Calculated properties

Compound & Space group & Theory & Result & experiment \\
\hline
monoclinic Sc4AsTe4 & C2/m & r²SCAN+rVV10 & mean Bader basin volume (Sc) 11.7 Å³; mean Bader basin volume (As) 31.9 Å³; mean Bader basin volume (Te) 39.1 Å³ & - \\
tetragonal Pb2MnCl6 & P42/mnm & r²SCAN+U+rVV10 & electron density of states mass 2.9 m_e; effective density of conduction states at 300 K 1.3e+20 per cm³; distance to the next conduction band of its spin 0.02 eV; hole mass 2.9 m_e; hole density of states mass 3.4 m_e; effective density of valence states at 300 K 1.6e+20 per cm³ & - \\
rhombohedral Tl3U3ZrS8 & R-3m & HSE & theoretical gap of one spin 2.29 eV & - \\
orthorhombic NbAs & Pnma & r²SCAN & shear modulus 77.6 GPa; Young's modulus 197 GPa; Poisson ratio 0.27; density 7.71 g/cm³; hydrostatic bulk modulus 141 GPa; universal anisotropy index 1.2 & NbAs (tetragonal, I41md): density = 7.93 g/cm³, bulk modulus = 180 GPa (high-pressure XRD) \\